Computed values

Crystal & Space group & System & Functional & Remark & Result & expt. \\
\hline
Li$_{2}$IrReO$_{6}$ & R3 & +2% isotropic strain within the (0001) plane & PBEsol & - & cell volume per atom 10.0 Å³/atom & - \\
BaIn$_{2}$Te$_{4}$ & - & two-dimensional structure, using the BaBi$_{2}$Te$_{4}$ cell parameters & LDA & - & CBM depth below vacuum 5.27 eV & - \\
AgFeO$_{2}$ & R$\bar{3}$m & ε_[1$\bar{1}$00] = +3%, uniaxial & PBEsol & - & cell volume per atom 10.9 Å³/atom & unstrained AgFeO2 (R-3m): volume 12.39 Å³/atom (diffraction) \\
Cs3TaO8 & I-42m & +1.5% biaxial strain in the (110) plane & r2SCAN & - & a 7.449 Å; c-axis lattice parameter 8.414 Å; volumetric mass density 5.036 g/cm3; mean distance to the closest neighbouring atom 1.923 Å; min. Ta–1NN distance 2.009 Å; longest Ta bond length in the first coordination shell 2.068 Å & unstrained Cs3TaO8 (I-42m): a = 7.394 Å (powder X-ray diffraction) \\
TaMoIrCo$_{5}$ & Amm2 & +2% isotropic strain within the (001) plane & SevenNet-0 (machine-learned potential) & - & E(ε) − E(0) 8.471 meV per atom; avg. in-plane stress (+ = tension) 5.297 GPa & - \\
Te-I & - & at 1.5 GPa & PBE+D4 & without LO-TO splitting & highest Γ-point phonon frequency 128 cm⁻¹ & Te (crystalline tellurium, P3121) at ambient pressure: highest zone-centre phonon 142 cm⁻¹ (Raman scattering) \\
GeBi2Te4 & I-4m2 & - & PBE & - & lowest q = 0 optical phonon frequency ν$_{opt}$ (minus sign if imaginary) -94.94 cm⁻¹ & - \\
BaSrOSe & P4/mmm & at 6 GPa & HSE06 & - & theoretical energy gap 2.74 eV & - \\